DFT results

[GGA-PBEsol] Pb6SeTe5 in P2/m, no. 10, +1.5% [100]/[001] shear strain (remark: doubtful): hole conductivity effective mass (directional harmonic mean) = 0.099 m₀
[r2SCAN meta-GGA] MnAu in Pm-3m, no. 221, uniaxial strain ε = +0.5% along [001]: total magnetic moment per atom = 0.00 Bohr magnetons per atom
[GGA-PBEsol] AlGaSe3 in C2/m, no. 12: atomic volume = 22.5 A^3/atom
[GGA-PBEsol] Cd2AsCl in P3m1, no. 156, pressurized to 4.5 GPa (remark: without LO-TO splitting): highest-frequency Γ mode without LO–TO splitting = 228 1/cm
[HSEsol] Ga3P2Sb in I-4m2, no. 119: calculated E_g^dir = 1.246 eV [measured: Ga3P2Sb (alloy, F-43m): band gap = 1.7 eV (film, spectroscopic ellipsometry)]
[GGA-PBEsol] wurtzite gallium antimonide (remark: doubtful: so small a gap may close between the k-points): calculated band gap = 0.07 eV [measured: GaSb (P63mc): band gap = 0.84 eV (nanostructure, monochromated valence EELS onset)]
[GGA-PBEsol] AgCl in I41/amd: lowest optical-branch frequency at the BZ center (negative for an imaginary mode) = 19.43 1/cm
[WC] InNaO in P4/mmm, no. 123: electronic DOS in a window of about ±0.2 eV centered on the Fermi energy = 0.214 states/eV per atom, average Fermi velocity = 5.465 10⁵ m/s
[DFT-LDA] ZrNbO4 in P4/mmm, +2.4% uniaxial strain along [001]: atomic volume = 10.4 A^3/atom
[PBE+D3(BJ)] Al2NP in P-6m2: atomic volume = 19.2 A^3/atom
[PBE0@PBE] Cd2SnMgO4 in Pmm2, no. 25, biaxial ε_∥ = +1.6%, (001) plane: calculated band gap = 2.27 eV
[rigid-ion Morse (force field)] magnesium metagermanate ilmenite, uniaxial strain ε = -0.75% along [11-20]: atomic volume = 9.9 A^3/atom [measured: unstrained MgGeO3 (R-3): volume = 9.67 Å³/atom (diffraction)]
[GGA-PBEsol] CoNiCu in I4mm, no. 107: atomic volume = 10.7 A^3/atom
[LDA+SOC] Co2NiSi6 in Immm, no. 71: electronic DOS in a window of about ±0.2 eV centered on the Fermi energy = 0.234 states/eV per atom
[HSE06@PBE] In3AlGa2P6 in P31m, no. 157, biaxial ε_∥ = +2%, (0001) plane: calculated band gap = 1.54 eV
[r²SCAN+rVV10] alpha2-Ti3Ga, uniaxial strain ε = -0.75% along [11-20]: strain energy = 0.347 meV atom⁻¹, uniaxial normal stress (compression negative) = -1.011 GPa